First-principles data

## HfZr2Ti3N6 in C2/m
r²SCAN results
d_min(N–first shell): 2.181 Å
maximum distance from N to its first-shell neighbors: 2.236 Å

## Ag3Cl2Br in #187, at the lattice parameters of Na3Cl2Br
PBE results
mean distance to the closest neighbouring atom: 2.895 Å
average distance from the Ag site to its 6 nearest neighbors: 2.917 Å

## Ga5SbP4As2 in #8
GFN1-xTB (tight binding) results
atomic volume: 23.3 Å^3/atom

## HfPtS4 in #10
PBE+D3(BJ) results
hole effective mass m_h* harmonically averaged over directions: 0.569 mₑ
arithmetic mean of the Voigt and Reuss shear moduli: 25.70 GPa
E_VRH: 63.98 GPa
VRH Poisson's ratio: 0.245

## Pd in Fm-3m
PBEsol results
DOS within ~0.2 eV of E_F: 2.116 states/eV per atom
Fermi-surface average of v_F: 2.982 10⁵ m/s
arithmetic mean of the Voigt and Reuss shear moduli: 53.82 GPa
E_VRH: 148.5 GPa
elastic tensor component C11: 246.8 GPa
elastic tensor component C12: 184.0 GPa
observed: shear modulus 43.6 GPa (fcc), Young's modulus 124 GPa (298 K), C11 227 GPa (fcc, 300 K), C12 176.1 GPa (0 K, low-temperature limit)

## Cd4Se3S in P-43m
Stillinger-Weber (force field) results
atomic volume: 26.9 Å^3/atom

## Y2GeSiO7 in #8, +2% strain along the [001] axis, no transverse cell relaxation
WC results
conduction-band effective mass: 0.47 mₑ

## β-Y2Si2O7 in C2/m
PBEsol results
theoretical direct gap E_g,dir: 4.832 eV

## Li2BiAsO6 in #146
MACE-MPA-0 (machine-learned potential) results
remark: without LO-TO splitting
highest-frequency Γ mode without LO–TO splitting: 594 1/cm

## Mg2TiSiO6 in R3
PBE results
softest optical mode frequency at q = 0 (negative if unstable): 227.6 1/cm
average high-frequency dielectric constant: 4.053
polarization-averaged long-wavelength refractive index: 2.013
extraordinary minus ordinary refractive index: -0.197

## Ca2CdZnO4 in #123
PBE results
atomic volume: 13.1 Å^3/atom

## YSc2InN4 in I-4m2, -2% uniaxial strain along [001]
PBEsol results
remark: without LO-TO splitting
highest-frequency Γ mode without LO–TO splitting: 561 1/cm

## W3Ti4MoSi8 in Pm, +1.6% biaxial strain in the (010) plane, other dimensions held
LAK results
theoretical energy gap: 0.00 eV

## BaPbSn2O6 in #107, at the lattice parameters of BaPbTi2O6
LDA+U results
remark: doubtful
hole effective mass m_h* harmonically averaged over directions: 1.035 mₑ

## RuAs2 in #58, at the lattice parameters of FeAs2
PBEsol results
theoretical direct gap E_g,dir: 0.926 eV

## Cd4SSe2Te in #156
PBEsol results
softest optical mode frequency at q = 0 (negative if unstable): 21.25 1/cm

## Al2Ga2PAs3 in Pm
PBEsol results
atomic volume: 22.1 Å^3/atom

## AlGa3O6 in R3, on the lattice of Sc3AlO6
PBEsol results
hole effective mass m_h* harmonically averaged over directions: 1.631 mₑ

## AgAuS in #63, +1.5% (001) biaxial strain
PBEsol results
conduction-band effective mass: 0.10 mₑ

## Hf3W2N5 in R-3m
PBEsol results
formation enthalpy: -1.20 eV per atom

## CaZnO2 in #156
PBE results
theoretical direct gap E_g,dir: 1.723 eV

## hexagonal close-packed Al
PBEsol results
softest optical mode frequency at q = 0 (negative if unstable): 140.8 1/cm

## CoNiSb6 in #12
PBEsol results
DOS within ~0.4 eV of E_F: 0.410 states/eV per atom

## ordered Ge0.75Si0.25 in #156, -1.5% (0001) biaxial strain
PBE results
a-axis lattice constant: 3.944 Å
unit-cell edge length c: 13.20 Å
density ρ: 4.596 g/cm^3
mean distance to the closest neighbouring atom: 2.423 Å
d_min(Ge–first shell): 2.411 Å
maximum distance from Ge to its first-shell neighbors: 2.492 Å